First-principles data

r2SCAN run on Sr2CuO3 (Immm), +2% biaxial strain in the (010) plane finished: lattice parameter a = 3.580 angstrom, lattice parameter b = 3.880 angstrom, length of lattice vector c = 12.84 angstrom, D_calc = 5.340 g/cm^3, ⟨dNN⟩ = 2.160 angstrom, minimum first-shell distance around Cu = 1.940 angstrom [observed: Sr2CuO3 (Immm): a = 3.503, b = 3.916, c = 12.716 Å (diffraction, on the paper's own axes)]
r2SCAN run on TaAl3 (Pm-3m, No. 221) (remark: without LO-TO splitting) finished: highest-frequency Γ mode without LO–TO splitting = 346 1/cm